| formula | space group | system | lab value | functional | remark | result |
|---|---|---|---|---|---|---|
| C<sub>2</sub>H<sub>5</sub>N<sub>3</sub>O<sub>3</sub> | Cc, No. 9 | P = 1 GPa | - | r²SCAN+D3(BJ) | - | calculated smallest valence-to-conduction band gap at the same k-point 3.673 eV |
| CH<sub>4</sub>N<sub>2</sub>Se | P-42<sub>1</sub>m, No. 113 | - | - | HSE12s | - | calculated smallest valence-to-conduction band gap at the same k-point 4.722 eV |
| InB<sub>3</sub>N<sub>4</sub> | Imm2, No. 44 | - | - | r²SCAN+D3(BJ) | - | calculated smallest valence-to-conduction band gap at the same k-point 0.770 eV |
| In<sub>3</sub>Ga<sub>2</sub>P<sub>4</sub>As | I-4m2, No. 119 | P = 6 GPa | - | HSE06 | - | calculated smallest valence-to-conduction band gap at the same k-point 1.870 eV |
| Cs<sub>2</sub>Rb<sub>2</sub>Au<sub>2</sub>PAs | Pm, No. 6 | - | - | HSE06 | - | calculated smallest valence-to-conduction band gap at the same k-point 1.519 eV |
| ordered Ga<sub>0.2</sub>Al<sub>0.8</sub>N | I-4, No. 82 | under uniaxial strain of +1% in the [110] direction | - | DD-r²SCANH | - | calculated smallest valence-to-conduction band gap at the same k-point 5.683 eV |
| LiTiRhSn | F-43m, No. 216 | at the lattice parameters of LiZrRhSn | - | M06-SX | - | calculated smallest valence-to-conduction band gap at the same k-point 2.140 eV; m<sub>h</sub>* (harmonic average over directions) 0.774 m₀ |
| SrBi2O6 | P-31m | - | - | GW (G0W0@r²SCAN) | - | calculated smallest valence-to-conduction band gap at the same k-point 3.118 eV; median energy of optical transitions 9.004 eV |
| ZrMoWO<sub>8</sub> | Cm, No. 8 | P = 6 GPa | - | GW (G0W0@PBE) | - | calculated smallest valence-to-conduction band gap at the same k-point 4.702 eV |
| Mg<sub>2</sub>Zn<sub>3</sub>SSe<sub>4</sub> | R3m, No. 160 | biaxially strained by -3% in the (10-10) plane | - | HSE06 | - | calculated smallest valence-to-conduction band gap at the same k-point 2.692 eV |
| Na<sub>4</sub>CdAs<sub>2</sub> | R-3m, No. 166 | biaxially strained by +2.4% in the (0001) plane | - | evGW0@r²SCAN | - | calculated smallest valence-to-conduction band gap at the same k-point 1.561 eV |
| Cd<sub>7</sub>BeS<sub>6</sub>Se<sub>2</sub> | P3m1, No. 156 | +2% (11-20) biaxial strain, out-of-plane dimension fixed | - | PBEsol | - | calculated smallest valence-to-conduction band gap at the same k-point 0.488 eV |
| cubic perovskite cesium lead bromide | - | under uniaxial strain of +1% in the [110] direction | - | GW (G0W0@LDA) | - | calculated smallest valence-to-conduction band gap at the same k-point 2.627 eV |
| AgCuIn<sub>2</sub>S<sub>4</sub> | I-42m, No. 121 | - | - | HSE06 | - | calculated smallest valence-to-conduction band gap at the same k-point 1.219 eV; median energy of optical transitions 6.536 eV |
| C<sub>7</sub>H<sub>6</sub>FN<sub>3</sub>O<sub>4</sub>S<sub>2</sub> | P1, No. 1 | - | - | HSE06+D3 | - | calculated smallest valence-to-conduction band gap at the same k-point 4.733 eV |
| Ga<sub>3</sub>AlTeSe<sub>3</sub> | P3m1, No. 156 | biaxially strained by +1% in the (0001) plane | - | LDA | - | calculated smallest valence-to-conduction band gap at the same k-point 0.295 eV |
| Sr<sub>2</sub>YO<sub>3</sub>F | P4/nmm, No. 129 | - | - | r2SCAN | - | calculated smallest valence-to-conduction band gap at the same k-point 3.661 eV |
| Ba<sub>2</sub>HfO<sub>4</sub> | I4/mmm, No. 139 | - | - | BEEF-vdW | - | calculated smallest valence-to-conduction band gap at the same k-point 3.820 eV |
| Al<sub>7</sub>N<sub>2</sub>P<sub>5</sub> | I-4m2, No. 119 | at the lattice parameters of Ga<sub>7</sub>N<sub>2</sub>P<sub>5</sub> | - | HSE06 | - | calculated smallest valence-to-conduction band gap at the same k-point 1.698 eV; median energy of optical transitions 6.003 eV |
| SrAg<sub>2</sub>SnS<sub>3</sub>Se | P1, No. 1 | under uniaxial strain of +1.5% in the [010] direction, other dimensions fixed | - | HSE06 | doubtful: a control may not isolate what it is meant to, or may not be quite as described | calculated smallest valence-to-conduction band gap at the same k-point 1.891 eV; energy relative to the unstrained structure 0.646 meV atom⁻¹; σ<sub>uniaxial</sub> (tensile > 0) 0.629 GPa |
| Cd<sub>2</sub>Hg<sub>3</sub>ZnS<sub>6</sub> | P3m1, No. 156 | - | - | TASK | - | calculated smallest valence-to-conduction band gap at the same k-point 1.261 eV |
| SrTlO6I | P312 | -2% uniaxial strain along [1-100] | - | HSE06 | - | calculated smallest valence-to-conduction band gap at the same k-point 3.447 eV; energy relative to the unstrained structure 2.186 meV atom⁻¹; σ<sub>uniaxial</sub> (tensile > 0) -2.233 GPa |
| Sn<sub>2</sub>PtSe<sub>5</sub>S | Cm, No. 8 | - | - | HSEsol | - | calculated smallest valence-to-conduction band gap at the same k-point 1.493 eV |
| Tl2Al3P3S3 | Pmm2 | - | - | PBEsol | - | calculated smallest valence-to-conduction band gap at the same k-point 0.639 eV |
| Y<sub>2</sub>ScBiS<sub>6</sub> | C2/m, No. 12 | - | - | B3LYP | - | calculated smallest valence-to-conduction band gap at the same k-point 1.936 eV |
| ZrPt2Se6 | C2/m | -2.4% biaxial strain in the (001) plane | - | HSE06+D3 | - | calculated smallest valence-to-conduction band gap at the same k-point 1.179 eV; m<sub>h</sub>* (harmonic average over directions) 0.447 m₀ |
| C16H14IN3O2 | P1 | - | - | HSE06+D3(BJ) | - | calculated smallest valence-to-conduction band gap at the same k-point 4.014 eV |
| C<sub>34</sub>H<sub>28</sub>N<sub>4</sub> | C2/m, No. 12 | P = 1.5 GPa | - | r²SCANh | - | calculated smallest valence-to-conduction band gap at the same k-point 1.561 eV |
| Hg3Zn2S5 | I-4m2 | +1% uniaxial strain along [001] | - | r²SCAN+rVV10 | - | calculated smallest valence-to-conduction band gap at the same k-point 0.559 eV |
| rhombohedral molybdenum disulfide | - | shear strain of +3% between the [1-100] and [0001] directions | - | r²SCAN+rVV10 | - | calculated smallest valence-to-conduction band gap at the same k-point 1.927 eV |
| MgNa2SnS4 | I-4 | - | - | HSE06 | doubtful: it relaxed to a cell whose proportions differ from the given one's by over 8% | calculated smallest valence-to-conduction band gap at the same k-point 3.566 eV; m<sub>h</sub>* (harmonic average over directions) 0.814 m₀; polycrystalline shear modulus in the Voigt-Reuss-Hill approximation 10.37 GPa; E<sub>Hill</sub> 27.95 GPa; C11 56.61 GPa; C12 25.85 GPa |
| Ba2BiNbO6 | C2/m | - | Ba2BiNbO6 (double perovskite, R-3): smallest direct gap 3.24 eV (film, UV-vis transmission and reflection) | WC | - | calculated smallest valence-to-conduction band gap at the same k-point 2.049 eV |